Computed values

CaNaNb₂O₆ (No. 31) was studied in DFT (r2SCAN), where its transparency bandwidth above the lowest plasmon energy equals 2.53 eV, its width of the hyperbolic energy window equals 0.00 eV, its C* equals 20, its CIELAB lightness equals 23, its a* equals -3 and its b* value equals -20. As₂BaBe₅P₂ (No. 119) (temperature: 300) was studied in Boltzmann equation in PET-MAD, on a structure that the potential relaxed and DFT didn't, where its MLIP-BTE ⟨κ_lat⟩ at 300 K equals 5.81 W/m·K, its lattice thermal conductivity along the most conductive direction at 300 K from the Boltzmann transport equation with a machine-learned potential equals 7.47 W/m·K, its smallest eigenvalue of κ_lat (ML potential, phonon BTE, T = 300 K) equals 2.49 W/m·K, its ratio of κL along the most conductive direction to that along the least conductive at 300 K (Boltzmann transport, ML interatomic potential) equals 3.01, its isotopically pure mean κL at 300 K (MLIP, BTE) equals 5.82 W/m·K and its average phonon broadening relative to mode frequency at 300 K from the BTE with a machine-learning force field equals 1.69 %. MnO₄Pt (No. 10) was studied in r²SCAN+U (remark: the magnetic order is undecided), where its largest atom-resolved magnetic moment equals 2.76 μ_B, its volume magnetization μ0M equals 0.60 T, its absolute value of the spin polarization at EF equals 33 % and its E(lowest non-FM order) − E(FM) equals 1 meV per magnetic atom. As₂BrGa₂H (No. 160) was studied in HSE06+D3, where its net magnetic moment μ equals 0.0 μB per atom. GaSbSe (Pnma) (carriers: holes) was studied in PBEsol, with HSE06's band energies (remark: not converged), where its weighted hole mobility μ(m*_DOS/me)^(3/2) equals 140 cm2/V·s and its τm (holes) equals 69 fs. Within DFT (r2SCAN), Al₂AsBi₃GaIn (No. 25) is found to have a net magnetic moment μ of 0.0 μB per atom. Within the Boltzmann equation for a metal (r²SCAN, scaled by Ziman's formula, with PBEsol's spin-orbit correction), ordered PtTe₀.₇₅Se₀.₂₅ (No. 160) (spin-orbit: if heavy) is found to have a ρph(77 K) from Ziman's formula (r2SCAN, with any SOC correction) of 3.78 μΩ-cm. ZnBeSiO4 (I-4) (temperature: 300) was studied in Boltzmann equation in PET-MAD, on a structure that the potential relaxed and DFT didn't, where its MLIP-BTE fraction of phonon thermal conductivity arising from intermode tunneling at 300 K equals 0.70 %, its proportion of heat-carrying phonon scattering due to 4-phonon interactions at 300 K (Peierls-Boltzmann equation, machine-learning force field) equals 4.3 %, its Λ50 at 300 K (phonon BTE, MLIP) equals 106.7 nm, its a-axis lattice thermal conductivity at 300 K (BTE, machine-learned potential) equals 18.29 W/m·K, its b-axis lattice thermal conductivity at 300 K (machine-learned interatomic potential, phonon BTE) equals 18.29 W/m·K and its MLIP-based BTE lattice thermal conductivity along c at 300 K equals 21.77 W/m·K. Within hybrid DFT (HSE06), MgNb₂O₆ (No. 136) is found to have a computed E_gap of 3.6 eV. Measurements on MgNb2O6 (Pbcn) find an optical gap of 4.2 eV (single crystal, 15 K, optical absorption edge). Ir3Ga2S2 (R-3m) was studied in r²SCAN+rVV10, with independent particles, where its extinction coefficient κ of the film at a wavelength of 193 nm equals 1.97, its film RI at 193 nm equals 1.71 and its thickness giving an optical density (OD) of 3 at a wavelength of 193 nm equals 55 nm. the (101) AuGaTe₂ surface (No. 122) was studied in DFT (r2SCAN), where its specific surface energy equals 0.2 J/m^2. Within hybrid DFT (HSE06), CoGa2O4 (Fd-3m) is found to have a computed E_gap of 3.6 eV. Measurements on it find a band gap of 3.55 eV (spinel). Mg₂O₃V (No. 71) (temperature: 300, grain: 20) was studied in r²SCAN+U, where its four-phonon contribution to the total scattering rate of heat-carrying phonons at 300 K (BTE, r2SCAN+U) equals 6.6 % and its MFP above which phonons contribute half of κL at 300 K from the Boltzmann transport equation with r²SCAN+U equals 54.9 nm. Within DFT (r2SCAN), Ag₂Pd₃Sr (No. 191) is found to have a D_calc of 8.79 g/cm3, an energy above the convex hull of competing phases of 16 meV per atom, a crystal binding energy relative to isolated atoms of 3.67 eV/atom and a N(EF) of 0.35 per eV per atom. Within hybrid DFT (HSE06), Tl2Ta3O6(TeO3)F3 (P213) is found to have a computed E_gap of 5.6 eV. Within Boltzmann equation in r²SCAN+U, AlFeMgO₄ (No. 74) (temperature: 300) (remark: without scattering by spins) is found to have an average lattice thermal conductivity at 300 K from the Boltzmann transport equation with r2SCAN+U of 31.91 W/m·K, a lattice thermal conductivity along the least conductive direction at 300 K (r2SCAN+U) of 31.2 W/m·K and a κ_lat anisotropy ratio (max/min) at 300 K from BTE calculations using r2SCAN with a Hubbard U correction of 1.06.